DFT results

When BAlP2 (P-4m2) is calculated with GGA-PBE (remark: doubtful), the ε∞ (isotropic average) is 9.882.
We ran GGA-PBEsol on gallium monophosphide and found that its ε∞ (isotropic average) is 10.97, its zero-frequency electronic refractive index (directional average) is 3.313 and its ne − no is 0.000. In experiments on it, the electronic permittivity is 9.11 (zincblende, 300 K, derived from refractive index data) and the refractive index is 3.37 (sphalerite).
When rocksalt lithium hydride (-2% (001) biaxial strain) is calculated with GGA-PBE, the ε∞ (isotropic average) is 4.492, the zero-frequency electronic refractive index (directional average) is 2.119 and the ne − no is 0.048. Experiment gives unstrained LiH (Fm-3m) a refractive index of 1.9847 (at 589.2 nm, 298 K, prism refraction). Experiment gives unstrained LiH (NaCl type, Fm-3m) an electronic permittivity of 3.6 (infrared reflectivity oscillator fit).
We ran LDA on RbZnCO3F (P-6m2) (remark: doubtful) and found that its ε∞ (isotropic average) is 3.146 and its zero-frequency electronic refractive index (directional average) is 1.774.
When ScInN2 (R-3m) is calculated with GGA-PBEsol, the ε∞ (isotropic average) is 9.328, the zero-frequency electronic refractive index (directional average) is 3.054 and the ne − no is -0.070.
When calcium dicarbide (P-1) (initial structure: P-1, variant 2) is calculated with GGA-PBEsol, the ε∞ (isotropic average) is 4.091 and the zero-frequency electronic refractive index (directional average) is 2.023. Experiment gives CaC2 (I4/mmm) a refractive index of 1.75.
We ran GGA-PBEsol on ordered AlP0.25As0.75 (P-43m) (+2% [001] uniaxial strain) (remark: doubtful) and found that its ε∞ (isotropic average) is 9.277 and its zero-frequency electronic refractive index (directional average) is 3.046.
We ran GGA-PBE on ordered Mg0.25Zn0.75O (Pmm2) (+1.5% (001) biaxial strain) (remark: doubtful) and found that its ε∞ (isotropic average) is 4.487 and its zero-frequency electronic refractive index (directional average) is 2.118.
When hexagonal zinc telluride (P63mc) is calculated with PBE+D3(BJ) (remark: doubtful), the ε∞ (isotropic average) is 8.778 and the zero-frequency electronic refractive index (directional average) is 2.963. Experiment gives ZnTe (sphalerite, F-43m) an electronic permittivity of 7.28. Experiment gives ZnTe (zincblende, F-43m) a refractive index of 2.8 (at 1030 nm).
We ran GGA-PBEsol on silver(I) sulfide (Cmcm) (remark: doubtful) and found that its ε∞ (isotropic average) is 10.38 and its zero-frequency electronic refractive index (directional average) is 3.221. As measured, Ag2S (P21/c) has a refractive index of 3.55 (at 589 nm).
When ordered AlAs0.25P0.75 (P-43m) is calculated with GGA-PBEsol (remark: doubtful), the ε∞ (isotropic average) is 8.606 and the zero-frequency electronic refractive index (directional average) is 2.934.
When ScAlGa2N4 (Pm) is calculated with r²SCAN+D3(BJ), the ε∞ (isotropic average) is 5.468.
We ran GGA-PBEsol on LiCaSb (P4/nmm) (remark: doubtful) and found that its ε∞ (isotropic average) is 11.28 and its zero-frequency electronic refractive index (directional average) is 3.358.
When wurtzite GaN (P63mc) is calculated with GGA-PBEsol, the ε∞ (isotropic average) is 6.059 and the zero-frequency electronic refractive index (directional average) is 2.462. In experiments on it, the electronic permittivity is 5.35 (wurtzite, high-frequency) and the refractive index is 2.33.
When barium cadmium fluoride (BaCdF4) (P4/mmm) is calculated with GGA-PBE, the ε∞ (isotropic average) is 2.594, the zero-frequency electronic refractive index (directional average) is 1.611 and the ne − no is 0.003.
When α-caesium chloride (P = 1 GPa) is calculated with LDA, the ε∞ (isotropic average) is 3.253, the zero-frequency electronic refractive index (directional average) is 1.804 and the ne − no is 0.000. Measurements on CsCl (CsCl type, Pm-3m) at ambient pressure find an electronic permittivity of 2.6 (infrared reflectivity oscillator fit). Measurements on CsCl (Pm-3m) at ambient pressure find a refractive index of 1.6418 (at 589 nm).